Simulation summary

Sc2Si2N4Se (No. 85)
functional: r2SCAN+rVV10
mean atomic volume: 15.0 Å^3/atom

CuTiO2(TeO3) (Pna21)
functional: r2SCAN+rVV10
mean atomic volume: 11.7 Å^3/atom

Ti2VTeSe4 (P1)
functional: r2SCAN+rVV10
mean atomic volume: 21.6 Å^3/atom

tetragonal AgI, nonmagnetic calculation
functional: r2SCAN+rVV10
mean atomic volume: 31.1 Å^3/atom
expt.: AgI (P6mm): volume = 34.45 Å³/atom (diffraction)